the vanadium niobium germanide V₂NbGe₂ (space group P4/mbm) was studied in HLE17, where its theoretical band gap E_g equals 0.00 eV. Within r2SCAN, the Hf-Fe-Cu compound HfFeCu₄ (space group F4̄3m) is found to have a formation enthalpy of 0.01 eV per atom. SrGe₂Te₃ (space group Immm) was studied in r2SCAN (remark: without LO-TO splitting), where its highest Γ-point phonon frequency equals 188 cm^-1. Within BEEF-vdW, the calcium cobalt nickel phosphide Ca₂CoNi₃P₄ (space group P4̄m2) is found to have an electronic DOS in a window of about ±0.2 eV centered on the Fermi energy of 0.591 states/eV per atom, a spin polarization around the Fermi energy of -17.59 % and a largest local spin magnetic moment μ_spin of 0.879 μ_B. the magnesium cadmium zinc sulfide Mg₂CdZnS₄ (space group P3m1) was studied in LDA, where its hole effective mass (harmonic mean over directions) equals 0.521 m0. the Sc-Mn-Pt compound ScMnPt₂ (space group P4/mmm) (-3.6% biaxial strain parallel to (001)) was studied in PBEsol+DMFT, where its long-time d-shell moment in the paramagnet (maximum over sites) equals 3.521 μ_B and its largest unscreened (instantaneous) d-shell local moment equals 3.674 μ_B. Within r2SCAN, the Mg-In-Sn compound Mg₄In₄Sn (space group Cm) is found to have an atomic volume of 23.6 Å3/atom. Within r2SCAN, orthorhombic FeSi₂ (+3% biaxial strain parallel to (100)) is found to have an atomic volume of 12.8 Å3/atom. Experimentally, unstrained FeSi2 (Cmce) has a volume of 12.54 Å³/atom (diffraction). Within mBEEF, In₆N₄PAs (space group P3m1) (biaxially strained by +2% in the (0001) plane, cell otherwise fixed) is found to have a theoretical band gap E_g of 0.00 eV. K3NbSe2Te2 (space group Fmm2) was studied in r2SCAN+rVV10+SOC, where its CBM effective mass equals 1.00 m0. ZrGeO₄ (space group R3̄m) was studied in PBEsol, where its formation enthalpy equals -2.27 eV per atom. Within r2SCAN, V2Si (space group I4/mcm) is found to have a formation enthalpy of -0.47 eV per atom. CdSiAsP (space group I212121) was studied in BEEF-vdW, where its atomic volume equals 23.4 Å3/atom. AgCdGaTe₂Se (space group Cc) (biaxially strained by +3% in the (100) plane, cell otherwise fixed) was studied in r2SCAN, where its theoretical band gap E_g equals 0.36 eV. the titanium nickel arsenide TiNi₅As (space group P4/mmm) was studied in PET-OMat-S (machine-learned potential), where its formation enthalpy equals -0.36 eV per atom. IrSbP (space group P21/c) (-0.8% biaxial strain in the (001) plane) was studied in DD-RSH-CAM, where its theoretical band gap E_g equals 1.26 eV. Within PBEsol, the Fe-Co-Pd-Mn compound FeCoPdMn (space group I4̄m2) (constrained to the FePtPdMn lattice) is found to have a mean NN distance of 2.651 Å and an average of the 12 shortest interatomic distances from the Co site of 2.679 Å. Within PBEsol, the Hf-Mn-Fe compound Hf₅Mn₄Fe (space group P4/mmm) is found to have an atomic volume of 15.1 Å3/atom. Within PBEsol, the Sc-Mn-Fe compound Sc₂Mn₃Fe (space group P6₃/mmc) is found to have a formation enthalpy of -0.21 eV per atom. Within PBEsol, Hf₂Ir₂Co₂SnAl (space group P4̄m2) is found to have a formation enthalpy of -0.66 eV per atom. Within SevenNet-0 (machine-learned potential), Fe2Sb3 (space group R-3c) (-1.5% biaxial strain in the (0001) plane) (remark: doubtful: it relaxed to a cell whose proportions differ from the given one's by over 8%) is found to have an energy relative to the unstrained structure of 1.606 meV per atom and a half-trace of the in-plane stress tensor (compression negative) of -0.778 GPa. rhombohedral Bi₂Te₃ (uniaxial [0001] strain of +0.8%) was studied in HSE06+D3, where its theoretical band gap E_g equals 0.87 eV. Measurements on unstrained Bi2Te3 (trigonal, R-3m) find a band gap of 0.13 eV. Within M06-2X, C₆H₈Br₂N₂Ni (space group P2/c) is found to have a theoretical smallest direct gap of 7.231 eV. the Ta-Sn compound Ta₈Sn (space group I4/mmm) was studied in PBEsol (remark: without LO-TO splitting), where its highest Γ-point phonon frequency equals 178 cm^-1. Within BLYP, Sr₂Pb₂Mg₂P₂BiSb (space group Cm) is found to have a theoretical band gap E_g of 0.48 eV. karrooite (MgTi₂O₅) (+0.8% biaxial strain parallel to (010)) was studied in r2SCAN, where its maximum distance from O to its first-shell neighbors equals 2.204 Å and its out-of-plane strain ε_⊥ for the (010) orientation equals -0.664 %. thortveitite-type In₂Si₂O₇ (at p = 10 GPa) was studied in GW (G₀W₀@HSE06), where its theoretical smallest direct gap equals 6.252 eV and its median of the optical transition energies equals 14.71 eV. Within RPA@r2SCAN, bcc Ta is found to have a total-energy difference E − E_Cccm of -118.3 meV per atom. Within HSE06+D3(BJ), TaRe3Se6Te2 (space group P-6m2) is found to have a theoretical band gap E_g of 0.00 eV. Within LDA, C₅N₄ (space group R3c) (+1% biaxial strain parallel to (112̄0)) is found to have a theoretical band gap E_g of 5.96 eV. the zirconium tin sulfide Zr₂SnS₆ (space group P3̄m1) (-3.6% biaxial strain parallel to (0001)) was studied in HSE06+D3, where its out-of-plane strain ε_⊥ for the (0001) orientation equals 1.541 %. Within r2SCAN, the Mn-Fe-Pd-Ni compound MnFe₃Pd₃Ni (space group Pmm2) (biaxially strained by +2.4% in the (001) plane, cell otherwise fixed) is found to have a mean NN distance of 2.641 Å, a shortest bond length from Ni to its first coordination sphere of 2.591 Å and a maximum distance from Ni to its first-shell neighbors of 2.789 Å.